DFT results

mBEEF run on La3PbN2 (I4/mmm) finished: volume = 24.5 Å³/atom
LDA run on WMo3 (Fm-3m), at 5 GPa finished: volume = 14.9 Å³/atom
r2SCAN run on Ga5N2P2As (F222) finished: volume = 16.7 Å³/atom
rVV10 run on C14H12F12I2N2 (P-1), external pressure of 6 GPa finished: volume = 9.3 Å³/atom [experiment: C14H12F12I2N2 (P-1) at ambient pressure: volume = 12.08 Å³/atom (90 K, diffraction)]
r2SCAN run on In2MnZnF6 (Fm-3m), -2% strain applied along the [110] axis finished: volume = 14.5 Å³/atom
PET-OMAD-S (machine-learned potential) run on HfZrTiRuN4 (P2/m), ε_biax = +4.5% in the (001) plane finished: volume = 10.8 Å³/atom
rigid-ion Morse (force field) run on Ba4Zr3O10 (I4/mmm), external pressure of 12 GPa finished: volume = 14.7 Å³/atom
MS-B86bl run on Mg3Sc4Al (P4/mmm) finished: volume = 22.7 Å³/atom